CsRbNbCl₄Br₂ (I4̄m2, No. 119), +3% uniaxial strain along [001]
functional: SevenNet-l3i5 (machine-learned potential)
average volume per atom: 34.4 Å³/atom

lanthanum cobaltate (P4/mbm, No. 127)
functional: MACE-MPA-0 (machine-learned potential)
average volume per atom: 11.9 Å³/atom
lab value: LaCoO3 (Pm-3m): volume 11.15 Å³/atom (diffraction)

BaNbF6 (Fm-3m)
functional: PET-MAD-S 1.6 (machine-learned potential)
average volume per atom: 24.3 Å³/atom

Ba₄Pd (Fdd2, No. 43)
functional: PBEsol
average volume per atom: 49.8 Å³/atom

VRh₈ (I4/mmm, No. 139)
functional: PET-OMat-S (machine-learned potential)
average volume per atom: 13.9 Å³/atom

Sc₂Zr₂Se₃S₃ (Pm, No. 6)
functional: PBEsol
average volume per atom: 22.1 Å³/atom

Ta₂HfC (P6₃/mmc, No. 194), at 15 GPa
functional: r²SCAN+SOC
average volume per atom: 14.9 Å³/atom

monoclinic RbCN (Cc), at 0.5 GPa
functional: SOGGA
average volume per atom: 25.0 Å³/atom

BaSrSn₂Cl₁₂ (R3̄m, No. 166)
functional: PBEsol
average volume per atom: 32.5 Å³/atom

C10H6Cl2AuI4N2 (P-1), -2% biaxial strain in the (001) plane
functional: r²SCAN+D3(BJ)
average volume per atom: 17.6 Å³/atom

Pb4CdTe5 (C2/m), at 4.5 GPa
functional: HSE06
average volume per atom: 30.5 Å³/atom

PdSnSe₄ (C2/m, No. 12), started as P-1
functional: r²SCAN+rVV10
average volume per atom: 23.3 Å³/atom